According to HSE06@PBE, MgGeO₂ (Amm2, No. 38) (under 15 GPa pressure) has a calculated minimum direct band gap of 1.959 eV.

According to LDA, Ca₂TiSnO₆ (Fm3̄m, No. 225) has a calculated Eg of 3.17 eV.

At the PBE level, Ga₄HfO₈ (C2/m, No. 12) shows a cell volume per atom of 12.2 Å³/atom.

According to PET-OMat-S (machine-learned potential), Zr₃NiSi₄ (Pm, No. 6) has a formation energy from the elements of -0.63 eV atom⁻¹.

According to SCAN, SiGe (P3m1, No. 156) (uniaxial [112̄0] strain of +1.2%) has a ΔE vs. the undeformed cell of 1.480 meV/atom and a stress along the uniaxial loading direction (positive for tension) of 1.895 GPa.

At the PBE level, WMoGeSi₃ (Amm2, No. 38) (uniaxial [100] strain of +2%) shows a longest Mo–neighbour distance in the first coordination sphere of 2.682 Å and a mean ε_trans of -0.267 %.

According to PBEsol, a 2D sheet of Hf₂Pt₂Se₃S₅ has a unit-cell parameter a of 3.620 Å, a cell length b of 11.99 Å, an average nearest-neighbour interatomic distance of 2.473 Å, a vertical distance between the top and bottom atoms of 3.153 Å, a shortest Se–X distance (X in the first shell) of 2.470 Å and a longest Se–neighbour distance in the first coordination sphere of 2.670 Å.

At the PBEsol level, a sheet of Li3Ga2FeS6 (remark: not the ground state) shows an average nearest-neighbour interatomic distance of 2.316 Å, a vertical distance between the top and bottom atoms of 2.634 Å, a unit-cell parameter a of 5.473 Å, a cell length b of 16.44 Å and a mean distance between the iron site and the 4 closest atoms of 2.298 Å.

According to PBE, cubic perovskite CsMgF₃ (uniaxial [111] strain of -1.5%) has a hole effective mass (harmonic mean over directions) of 1.367 m₀, a ΔE vs. the undeformed cell of 1.182 meV/atom and a stress along the uniaxial loading direction (positive for tension) of -1.671 GPa.

At the PBE+D3 level, BaO₆BrCl (Cc, No. 9) (ε_biax = +2.4% in the (010) plane) shows a calculated Eg of 3.97 eV.

At the r2SCAN level, SnO2 (P3221) (at 8 GPa) shows a cell volume per atom of 12.5 Å³/atom. Experimentally, SnO2 (P42/mnm) at ambient pressure has a volume of 11.92 Å³/atom (diffraction).

At the SevenNet-0 (machine-learned potential) level, KThCuS₃ (Cmcm, No. 63) shows a softest optical mode frequency at q = 0 (negative if unstable) of 37.09 1/cm.

At the PBEsol level, Ti₃Si (P4₂/n, No. 86) shows a formation energy from the elements of -0.54 eV atom⁻¹.

At the GLLB-SC level, HfZrTi₂O₈ (C222, No. 21) (ε_biax = -2% in the (100) plane) (remark: doubtful) shows a hole effective mass (harmonic mean over directions) of 2.599 m₀.

According to AM05, cubic SrSnO3 (Pm-3m) has an average electron effective mass of 0.20 m₀.

At the PBEsol level, YSc₂N₃ (P3̄m1, No. 164) (uniaxial [0001] strain of -1%) (remark: without LO-TO splitting) shows a highest optical phonon frequency at Γ of 616 1/cm.

According to PBEsol, ZnS (P63mc) (+1.5% biaxial strain in the (0001) plane) has a unit-cell parameter a of 3.843 Å, a cell length c of 42.88 Å, a crystallographic density Dx of 4.130 g/cm^3, an average nearest-neighbour interatomic distance of 2.324 Å, a shortest Zn–X distance (X in the first shell) of 2.323 Å and a longest Zn–neighbour distance in the first coordination sphere of 2.340 Å. In experiments on unstrained ZnS (α (hexagonal), P63mc), the density is 4.09 g/cm³ (theoretical density).

At the PET-MAD-S 1.6 (machine-learned potential) level, Hg₃SeTe₂ (P3m1, No. 156) shows a cell volume per atom of 33.6 Å³/atom.

At the LDA level, AuGaF4 (Cmmm) shows a cell volume per atom of 13.7 Å³/atom.

At the LDA level, RbCdCl₃ (P6₃mc, No. 186) (remark: doubtful) shows a hole effective mass (harmonic mean over directions) of 0.971 m₀.

At the PBE level, Mo (Im3̄m, No. 229) ((001) plane strained biaxially by +2.4%, remaining dimensions unchanged) shows an average nearest-neighbour interatomic distance of 2.779 Å, a shortest Mo–X distance (X in the first shell) of 2.779 Å and a longest Mo–neighbour distance in the first coordination sphere of 2.779 Å.

At the PBE+U level, Eu5CuPb3 (P63/mcm) shows a net spin moment of 4.00 Bohr magnetons per atom.

At the PBE level, Ta₂O₅ (Cmmm, No. 65) (uniaxial [001] strain of -1.6%) shows a ΔE vs. the undeformed cell of 8.359 meV/atom and a stress along the uniaxial loading direction (positive for tension) of -11.61 GPa.

According to PBE+D3(BJ), NbWSe₄ (P6̄m2, No. 187) has a DOS near EF (about ±0.2 eV) of 0.463 states/eV per atom.

According to PBE, GeSiO4 (C2) (+2.4% uniaxial strain along [100]) has a unit-cell parameter a of 9.226 Å, a cell length b of 5.095 Å, a cell length c of 8.455 Å, a crystallographic density Dx of 2.754 g/cm^3, an average nearest-neighbour interatomic distance of 1.684 Å and a shortest O–X distance (X in the first shell) of 1.624 Å.

At the PET-OMat-S+D3(BJ) (machine-learned potential) level, CuIn₅S₄Se₄ (Cmm2, No. 35) (uniaxial [010] strain of -4.5%) shows a ΔE vs. the undeformed cell of 8.313 meV/atom and a stress along the uniaxial loading direction (positive for tension) of -2.409 GPa.

According to PBE, Sr₂SnNbO₆ (P4/mmm, No. 123) has a cell volume per atom of 13.9 Å³/atom.

According to PW91, Fe2PtPd3Ni2 (Pmm2) has a calculated Eg of 0.00 eV.

According to SevenNet-l3i5 (machine-learned potential), PdNiGe₂ (Pmc2₁, No. 26) (uniaxial [010] strain of -0.75%) has a ΔE vs. the undeformed cell of 0.160 meV/atom and a stress along the uniaxial loading direction (positive for tension) of -0.436 GPa.

At the r2SCAN level, LiNiO2 (Fd-3m) (remark: doubtful: it includes the strain energy of another functional's geometry) shows a formation energy from the elements of -1.56 eV atom⁻¹. When LiNiO2 (R-3m) is measured, the formation enthalpy is -593.2 kJ/mol, or -1.537 eV/atom (powder, 298 K, high-temperature oxide melt drop solution calorimetry).

At the PBE level, AuPd₃Sn₄ (C2/m, No. 12) shows a DOS near EF (about ±0.2 eV) of 0.458 states/eV per atom.

At the PBEsol level, CoPtB (Fmmm, No. 69) shows a net spin moment of 0.36 Bohr magnetons per atom.